Calculated properties

Task: estimate the EV93 result for trigonal Ti₃SSe₅ in P3m1, no. 156.
Answer: density of states within about 0.2 eV of the Fermi level 0.277 states/eV per atom

Q: What does LDA give for tetragonal BaCaMg in I4mm, no. 107 (-1% biaxial strain in the (110) plane)?
A: The density of states within about 0.2 eV of the Fermi level is 1.069 states/eV per atom, the mean Fermi velocity is 3.234 10⁵ m/s, the energy relative to the unstrained cell is 1.080 meV/atom and the mean in-plane stress, positive in tension is -0.474 GPa.

Q: What does optB86b-vdW give for trigonal SrBi₂S₆ in P-31m, no. 162 (+1% uniaxial strain along [1-100])?
A: The density of states within about 0.2 eV of the Fermi level is 0.372 states/eV per atom.

Task: estimate the SG4 result for trigonal Au₂PdInSb in P3m1, no. 156.
Answer: density of states within about 0.2 eV of the Fermi level 0.394 states/eV per atom

Task: estimate the LAK result for Ti4NiZn in P4/mmm.
Answer: density of states within about 0.2 eV of the Fermi level 0.687 states/eV per atom

Q: What does HSE06 give for PtAu in R-3m?
A: The density of states within about 0.2 eV of the Fermi level is 0.381 states/eV per atom and the mean Fermi velocity is 9.237 10⁵ m/s.

Q: What does PBEsol give for orthorhombic BaSn₂ in Imma, no. 74?
A: The density of states within about 0.2 eV of the Fermi level is 0.472 states/eV per atom.

Q: What does HSE06 give for FeAl in Pm-3m?
A: The density of states within about 0.2 eV of the Fermi level is 0.789 states/eV per atom, the spin polarisation near the Fermi level is -82.33 % and the largest spin moment on one atom is 0.915 μB.
Experiment gives it an ordered moment of 0 μB (for Fe).

Task: estimate the optB88-vdW result for tetragonal Ni₂AuZn₃ in P4/mmm, no. 123.
Answer: density of states within about 0.2 eV of the Fermi level 0.415 states/eV per atom

Task: estimate the LDA result for orthorhombic W₃Mo₃Al₂ in Pmm2, no. 25.
Answer: density of states within about 0.2 eV of the Fermi level 0.448 states/eV per atom

Q: What does PBEsol give for tetragonal MnAuNi in I4mm, no. 107 (remark: not the ground state)?
A: The density of states within about 0.2 eV of the Fermi level is 0.770 states/eV per atom, the mean Fermi velocity is 3.259 10⁵ m/s, the spin polarisation near the Fermi level is -4.93 %, the elastic constant C11 is 158.5 GPa, the elastic constant C12 is 186.4 GPa and the elastic constant C13 is 147.1 GPa.

Task: estimate the AM05 result for monoclinic molybdenum diphosphide in C2/m, no. 12 (-1.5% biaxial strain in the (001) plane).
Answer: density of states within about 0.2 eV of the Fermi level 0.220 states/eV per atom

Task: estimate the LDA (VWN) result for cubic PbNbO₃ in Pm-3m, no. 221 (on the lattice of BaNbO3).
Answer: density of states within about 0.2 eV of the Fermi level 0.410 states/eV per atom

Task: estimate the rSCAN result for Sc2ZnSb in Amm2 (on the lattice of Y2ZnSb).
Answer: density of states within about 0.2 eV of the Fermi level 0.812 states/eV per atom and mean Fermi velocity 3.021 10⁵ m/s

Task: estimate the r²SCAN+SOC result for monoclinic KAgSbCl₆ in C2, no. 5 (on the lattice of KAgBiCl6) (remark: doubtful: the average over energy may be far from the value at the Fermi level itself, and can even change the other way).
Answer: density of states within about 0.2 eV of the Fermi level 0.598 states/eV per atom

Task: estimate the PBEsol result for orthorhombic TiNbMo₃Al in Amm2, no. 38.
Answer: density of states within about 0.2 eV of the Fermi level 0.977 states/eV per atom, Drude plasma energy (mean over directions) 4.041 eV and resistivity times mean free path, ρλ (mean over directions) 10.29 10⁻¹⁶ Ω m²

Task: estimate the rMS-RPBEl result for hexagonal TiNbC₂ in P-6m2, no. 187.
Answer: density of states within about 0.2 eV of the Fermi level 0.285 states/eV per atom and mean Fermi velocity 5.993 10⁵ m/s

Q: What does rev-vdW-DF2 give for monoclinic CuAl₃ in P2/c, no. 13?
A: The density of states within about 0.2 eV of the Fermi level is 0.335 states/eV per atom.

Task: estimate the PBEsol result for trigonal In₂B₂AsP₃ in P3m1, no. 156.
Answer: density of states within about 0.2 eV of the Fermi level 0.358 states/eV per atom

Task: estimate the r²SCAN+D3(BJ)-ATM result for Lu2C in P-3m1.
Answer: density of states within about 0.2 eV of the Fermi level 0.609 states/eV per atom, mean Fermi velocity 2.453 10⁵ m/s, Drude plasma energy (mean over directions) 2.457 eV, Drude plasma energy (in the basal plane) 2.713 eV, Drude plasma energy (along c) 1.840 eV and resistivity times mean free path, ρλ (mean over directions) 24.75 10⁻¹⁶ Ω m²

Q: What does r²SCAN give for Ti2N in Cmcm?
A: The density of states within about 0.2 eV of the Fermi level is 0.448 states/eV per atom, the Drude plasma energy (mean over directions) is 3.841 eV and the resistivity times mean free path, ρλ (mean over directions) is 13.96 10⁻¹⁶ Ω m².

Q: What does r²SCAN+SOC give for tetragonal TiV₂Ga₄ in I4/mmm, no. 139?
A: The density of states within about 0.2 eV of the Fermi level is 0.374 states/eV per atom.

Q: What does SCAN give for hexagonal BaAu₂ in P6/mmm, no. 191 (remark: doubtful)?
A: The density of states within about 0.2 eV of the Fermi level is 0.338 states/eV per atom and the mean Fermi velocity is 6.056 10⁵ m/s.

Q: What does r²SCAN give for Lu2SiSe in R-3m?
A: The density of states within about 0.2 eV of the Fermi level is 0.162 states/eV per atom, the mean Fermi velocity is 5.690 10⁵ m/s, the Drude plasma energy (mean over directions) is 2.444 eV, the Drude plasma energy (in the basal plane) is 2.575 eV, the Drude plasma energy (along c) is 2.160 eV and the resistivity times mean free path, ρλ (mean over directions) is 51.25 10⁻¹⁶ Ω m².